With GW (G0W0 from r2SCAN), we obtain for BeZnHg3Te5 (beryllium zinc mercury telluride) [Pm, #6] a calculated smallest direct gap of 0.746 eV.
With PBE0-1/3, we obtain for MgCd2HgS4 (magnesium cadmium mercury sulfide) [I-42m, #121] (-0.8% uniaxial deformation along [100]) a calculated smallest direct gap of 3.405 eV and a median energy of optical excitations of 8.237 eV.
Calculations on brownmillerite Sr2In2O5 [Ima2, #46] ([010] axis strained by -1.5%, remaining dimensions unchanged) with HSE06 yield a calculated smallest direct gap of 2.375 eV, an E_strained − E_unstrained of 2.291 meV atom⁻¹ and a σ_uniaxial (tensile > 0) of -2.873 GPa.
Calculations on rhombohedral double perovskite Ba2BiTaO6 with LAK yield a calculated smallest direct gap of 3.201 eV. As measured, Ba2BiTaO6 (R-3) has a band gap of 3.2 eV (film, 40 nm, optical absorption).
Calculations on Al7P2As3Sb2 [R3m] with TM yield a calculated smallest direct gap of 0.827 eV.
With HSE06, we obtain for RbICl2 [P6_3/mmc, #194] a calculated smallest direct gap of 3.500 eV and a directional harmonic mean hole mass ⟨1/mh*⟩⁻¹ of 2.319 m0.
With r2SCAN, we obtain for PbCd2ZnSe4 (lead cadmium zinc selenide) [Cm, #8] (+0.8% (010) biaxial strain) a calculated smallest direct gap of 1.391 eV.
Calculations on AlSe2 [P-1] with HSE06+D3 yield a calculated smallest direct gap of 1.901 eV, a Voigt–Reuss–Hill shear modulus of 10.00 GPa, a VRH Young's modulus of 24.73 GPa and a Poisson's ratio νH in the Hill approximation of 0.236.
Calculations on ScInAlN3 (scandium indium aluminum nitride) [P3m1, #156] ([0001] axis strained by +2.4%, remaining dimensions unchanged) with LDA yield a calculated smallest direct gap of 0.999 eV.
Calculations on wolframite-type InVO4 [P2/c, #13] with PBE0 yield a calculated smallest direct gap of 3.770 eV.
With PBEsol, we obtain for layered LiNbO2 ([11-20] axis strained by -3.6%, remaining dimensions unchanged) a calculated smallest direct gap of 1.532 eV.
With LDA, we obtain for ZnSn3O4 [P4mm] a calculated smallest direct gap of 1.609 eV.
With HSE06@PBE, we obtain for InGaN2 [R3m] (+2.4% shear strain between [11-20] and [1-100]) a calculated smallest direct gap of 1.095 eV. In experiments on In0.5Ga0.5N (alloy, wurtzite, P63mc), the band gap is 1.75 eV (film, 295 K, optical absorption).
With HSE06, we obtain for Ba4Bi2S [I4/mmm] (at 1.5 GPa) a calculated smallest direct gap of 1.097 eV and a directional harmonic mean hole mass ⟨1/mh*⟩⁻¹ of 0.498 m0.
Calculations on PbSb2S4 [R-3m, #166] with LDA yield a calculated smallest direct gap of 0.478 eV. Experiment gives PbSb2S4 (zinkenite, F5_6 orthorhombic, Pnma) a band gap of 1.38 eV (77 K, photoconductivity spectra).
With DD-PBE0, we obtain for C7H5P [Pc, #7] a calculated smallest direct gap of 5.449 eV.
Calculations on C3Cl3N3 [C2/c] (at 8 GPa) with rMS-RPBEl yield a calculated smallest direct gap of 3.823 eV.
Calculations on MgIn2HfO6 (magnesium indium hafnium oxide) [R-3, #148] with TASK yield a calculated smallest direct gap of 4.407 eV.
Calculations on Pb2Cd6Se7S [Cm, #8] with r2SCAN yield a calculated smallest direct gap of 0.854 eV.
Calculations on Rb2Pb3Te5 (rubidium lead telluride) [C2/m, #12] (cell parameters taken from Rb2Ge3Te5) with HISS yield a calculated smallest direct gap of 0.599 eV.
With HSE06, we obtain for Sr4Ca2SnGeTe8 [C2/m, #12] a calculated smallest direct gap of 2.245 eV.
Calculations on In2GaAl2N5 (indium gallium aluminum nitride) [I-4m2, #119] with mBJ yield a calculated smallest direct gap of 1.921 eV.
With evGW0@r2SCAN, we obtain for SrSO [Imm2, #44] (cell parameters taken from CaSO) a calculated smallest direct gap of 3.803 eV.
Calculations on K4Au2PBi [Amm2] (+2% uniaxial strain along [100], other dimensions held) with HSE06 yield a calculated smallest direct gap of 1.557 eV, an E_strained − E_unstrained of 1.201 meV atom⁻¹ and a σ_uniaxial (tensile > 0) of 0.452 GPa.